Calculated properties

Al4N3F3 [C2], +1% biaxial strain in the (001) plane; GGA-PBE; volume 10.1 Å³/atom
As4 Cd1 Mg4 Zn1 [Pm, monoclinic], -1.5% biaxial strain in the (100) plane; GLLB-SC; calculated smallest direct gap 1.095 eV
perovskite TiFeO3 [Pnma, orthorhombic]; SevenNet-l3i5 (machine-learned potential) (remark: not the ground state); volume 10.4 Å³/atom; vs expt.: TiFeO3 (R-3): volume 10.53 Å³/atom (diffraction)
Fe5 W3 [Im-3m, cubic]; GGA-PBE; density of states within about 0.2 eV of the Fermi level 1.007 states/eV per atom; spin polarisation near the Fermi level 41.46 %; largest spin moment on one atom 2.532 μB
ordered Si0.5Ge0.5 [Pmma, orthorhombic], at 3 GPa; HSE; calculated smallest direct gap 1.112 eV
Ba2 Hf1 Nb1 O6 [P4/mmm, tetragonal]; r²SCAN; lowest optical phonon at the zone centre (negative if imaginary) 90.59 cm⁻¹
Ca1 F2 [P4/mmm, tetragonal]; GGA-PBEsol; volume 13.4 Å³/atom; vs expt.: Ca1 F2 (Fm-3m): volume 13.59 Å³/atom (diffraction)
Cr1 Cs1 Li1 O4 [F-43m, cubic], +1.5% biaxial strain in the (111) plane; GGA-PBE (remark: without LO-TO splitting); top optical phonon 911 cm-1
MoSi2-type OsAl2, -1.6% biaxial strain in the (001) plane; GGA-PBE; volume 13.8 Å³/atom
Al2 La1 Lu1 O6 [P-3m1, trigonal]; GGA-PBEsol; energy of formation -3.18 eV/atom
B2 RuAl, +2.4% uniaxial strain along [110]; PET-MAD-S 1.6 (machine-learned potential); lowest optical phonon at the zone centre (negative if imaginary) 295.1 cm⁻¹
Al3 As1 P2 [I-4m2, tetragonal]; GFN1-xTB (tight binding); elastic constant C44 45.47 GPa; Poisson's ratio (Hill average) 0.284; Vickers hardness (empirical estimate) 5.256 GPa; longitudinal speed of sound in a polycrystal 6.414 km/s; transverse speed of sound in a polycrystal 3.521 km/s; elastic Debye temperature 420.4 K
cubic perovskite CaHfO3, at 6 GPa; HSE06@PBE; calculated smallest direct gap 5.946 eV
Cd1 S1 Se1 Zn1 [P3m1, trigonal], -0.75% biaxial strain in the (0001) plane; DFT-LDA (remark: without LO-TO splitting); top optical phonon 292 cm-1
Ge1 P8 Si3 Sn2 [Pm, monoclinic]; PET-MAD-S 1.6 (machine-learned potential) (remark: without LO-TO splitting); top optical phonon 531 cm-1
Ba1 Cu1 S4 Sn1 [I4mm, tetragonal]; revPBE; volume 25.7 Å³/atom